Calculated properties

* MgTe [Fm-3m], (001) surface, 17.9 Å film: TPSS electron affinity 4.2 eV
* Cs2Se3 [No. 36], (100) facet, 8.1 Å thick film: DFT (PBE) electron affinity 3.3 eV
* Bi3Sb3Se4Te5 [Cm], sheet, 2 layers: PBE+D3(BJ) (remark: doubtful) electron affinity 4.5 eV
* BSbO4 [No. 141], (110) facet, 8.9 Å thick film: HSE06@PBE electron affinity 6.1 eV
* SnGeS2Se2 [Pm], sheet, 2 layers: DFT (r2SCAN) (remark: doubtful) electron affinity 6.0 eV
* rock salt NaBr [No. 225], (110) facet, 16.7 Å thick film: DFT (r2SCAN) electron affinity 1.8 eV; vs observed: NaBr (Fm-3m): electron affinity = 0.4 eV (experimental parameter quoted from the review by Poole et al.)
* 4H-SnS2 [P63mc], sheet, 1 layer: HSEsol electron affinity 5.0 eV; vs observed: SnS2 (P-3m1): electron affinity = 4.16 eV (single crystal, 300 K, slight surface contamination, possible band bending, XPS and IPES)
* HfSnS4 [No. 12], 2D sheet, layer count 1: DFT (PBE) electron affinity 6.3 eV
* Al5P3As2 [R3m], (11-20) surface, 7.9 Å film: DFT (PBE) electron affinity 4.3 eV
* YAl2N3 [No. 36], (110) facet, 5.0 Å thick film: rev-vdW-DF2 electron affinity 2.2 eV
* Bi2Sb2As3Br3 [No. 8], 2D sheet, layer count 1: DFT-LDA (remark: doubtful) electron affinity 5.4 eV
* AlSb [No. 63], (100) facet, 5.5 Å thick film: DFT (r2SCAN) electron affinity 4.6 eV; vs observed: AlSb (zincblende, F-43m): electron affinity = 3.65 eV
* alpha-cristobalite-like CO2, (001) facet, 5.6 Å thick film: PBE+D4 electron affinity 3.7 eV
* chalcopyrite ZnSiAs2 [I-42d], (110) surface, 5.9 Å film: DFT (PBEsol) electron affinity 5.1 eV
* InSb, thin film exposing the (110) face, t ≈ 9 Å, outermost Sb atoms replaced with As: DFT (PBEsol) electron affinity 4.2 eV
* BN [No. 187], 2D sheet, 3L: rev-vdW-DF2 electron affinity 1.6 eV; vs observed: BN (cubic, F-43m): electron affinity = -0.3 eV